Compound  Symmetry  Case  Theory  Remark  Average volume per atom [Å^3/atom]  expt.
As2 Br2 Se1 Te1  Cm  -  LDA  -  26.3  -
vacancy-ordered double perovskite Cs₂SnI₆  -  -  r2SCAN+D3(BJ)-ATM  -  44.6  volume = 43.67 Å³/atom (293 K, diffraction)
WS2  P-6m2  +0.75% biaxial strain in the (0001) plane  HSE06+D3  -  18.7  unstrained WS2 (R3m): volume = 17.74 Å³/atom (diffraction)
Hg4 Mg3 Se2 Te5  R3m  [0001] axis strained uniaxially by -0.8%  PBEsol  -  31.9  -
Al1 N8 Sc1 Y6  P2/m  -  HSE06  -  13.3  -
Rb2TiClBr5  I4mm  -  PBEsol  -  30.6  -
Ge1 Sn1  P6₃mc  -  LDA  -  27.2  -
Al5 Co1 Fe4  P4/mmm  -  SevenNet-l3i5 (machine-learned potential)  -  11.8  -
C6 N6 Na2 Pt1  P3̄1m  under biaxial strain of +0.5% in the (0001) plane  r2SCAN  -  16.9  -
Cu3 Ge4 O12 Sr1  Im3̄  -  r2SCAN  -  9.6  -
β-MoSi₂  -  [112̄0] axis strained uniaxially by -1.5%  r2SCAN  -  13.2  unstrained MoSi2 (I4/mmm): volume = 13.42 Å³/atom (diffraction)
Au3 Li7  C2/m  -  HISS  -  15.7  -
As2 O10 Sb1 Ta1  Fmm2  P = 8 GPa  PBEsol  -  10.9  -
Ti1 V5  P3̄m1  -  PET-OMat-S (machine-learned potential)  -  14.0  -
C1 Se2  P4₂/mnm  P = 1.5 GPa  LDA  -  23.7  -
La3Mg4Lu  P4/mmm  -  HSE06  -  30.2  -
C18H14O2S2  P-1  at 2 GPa  r2SCAN+D3(BJ)  -  9.1  C18H14O2S2 (P-1) at ambient pressure: volume = 10.94 Å³/atom (293 K, diffraction)
In2 S1 Te2  R3̄m  -  vdW-DF2  -  33.1  -
C₆H₄F₈N₂O₆  P1̄  P = 2 GPa  rVV10  doubtful: the cell isn't fully relaxed  9.5  C6H4F8N2O6 (P-1) at ambient pressure: volume = 11.69 Å³/atom (293 K, diffraction)
HfTaNbWC4  Cm  -0.5% uniaxial strain along [001]  HSE06  -  11.1  -
Fr2KInCl6  Fm-3m  -  PBEsol  -  32.6  -
Hf2GeSiO8  P2/m  -  r2SCAN  -  10.5  -
Co1 Ga3 Ni12  P4/mmm  -  PBEsol  -  10.8  -
AgNCO  Cmcm  at 8 GPa  HSE06+D3  -  12.4  -